DFT results

Pb2Cl5F (I4mm) by PBEsol -> V/N 34 Å³/atom
tetragonal Ti4VN4 (I4/m) by PBEsol -> V/N 10 Å³/atom
SiN (Pnnm) by PBEsol -> V/N 13 Å³/atom
KGaTe2 (I-42d) by M06-SX -> V/N 36 Å³/atom
Ba2As5P (Cm) by HSE06 -> V/N 28 Å³/atom
orthorhombic Ir4Co6AgRh (Fmm2) by PBEsol -> V/N 13 Å³/atom
monoclinic Ga3BNP3 (Cm) by r²SCAN -> V/N 15 Å³/atom
orthorhombic ScTiNi4AlGa (Imm2) by r²SCAN -> V/N 14 Å³/atom
orthorhombic Ca2BiSbO7 (Imma) by PBEsol -> V/N 13 Å³/atom
tetragonal TaPd5Zn4 (P4/mmm) by r²SCAN -> V/N 14 Å³/atom
orthorhombic Ti2VTa3Ge3 (Amm2) by optPBE-vdW -> V/N 16 Å³/atom
trigonal CaZn2Bi2 (P-3m1) by r²SCAN -> V/N 27 Å³/atom
orthorhombic TaPd3 (Pmmn) by r2SCAN+SOC -> V/N 15 Å³/atom [measured: TaPd3 (I4/mmm): volume 15.01 Å³/atom (diffraction)]
monoclinic WSnS4 (C2/m) by r2SCAN+D3(BJ) -> V/N 21 Å³/atom
orthorhombic Ti6CrMn5 (Cmmm) by r²SCAN (remark: doubtful) -> V/N 14 Å³/atom
monoclinic Mg2Ta4Se3S5 (Pm) by PBEsol -> V/N 19 Å³/atom
tetragonal HfPt6Al (P4/mmm) by HISS -> V/N 15 Å³/atom
orthorhombic Pb2SnS3 (Immm) by PET-MAD-S 1.6 (machine-learned potential) -> V/N 26 Å³/atom
Co5MoSi4 (P4/mmm) by r²SCAN (remark: doubtful) -> V/N 11 Å³/atom
monoclinic Pd8Au (C2/m) by PET-MAD-S 1.6 (machine-learned potential) -> V/N 15 Å³/atom
NiAgCu4 (P-3m1) by EAM (force field) -> V/N 13 Å³/atom
cubic OsGe (P213) by TPSS -> V/N 15 Å³/atom
monoclinic HfTiTe4 (P2/m) by optB88-vdW -> V/N 30 Å³/atom
YRhAu2 (I-4m2) by PET-MAD-S 1.6 (machine-learned potential) -> V/N 18 Å³/atom